Computed values

revTPSS predicts that C16 NiZr2 has a local spin moment on Ni of 0.00 μB.

DFT (LDA) predicts that spinel Cr2MnS4 (Fd-3m) has an E_f of -0.59 eV per atom.

r2SCAN+rVV10 predicts that EuPd2Si2 (I4/mmm) (remark: the same as without the splitting, since it is a metal in r²SCAN+rVV10) has a highest phonon frequency as q → 0 including the nonanalytic term of 367 cm⁻¹.

DD-r2SCANH with spin-orbit coupling predicts that iridarsenite (IrAs2) (r2SCAN-optimized structure) has a calculated energy gap of 1.12 eV. When IrAs2 (P21/c) is measured, the optical gap is 1.0 eV (298 K, approximate).

HSE06+D3 predicts that Ba2B10O17 (P-1) has a volume per atom of 10.6 Å³ per atom. Experimentally, it has a volume of 10.64 Å³/atom (296 K, diffraction).

DFT-PBEsol predicts that SiI4 (Pa-3) has a volume per atom of 42.4 Å³ per atom. Experiment gives SiI4 (Pa-3) a volume of 42.98 Å³/atom (diffraction).

PBE+D3 predicts that double perovskite TaYSr2O6 has an E_f of -3.27 eV per atom.

r2SCAN+D4 gives GdAl2 (Fd-3m) an E_f of -0.57 eV per atom.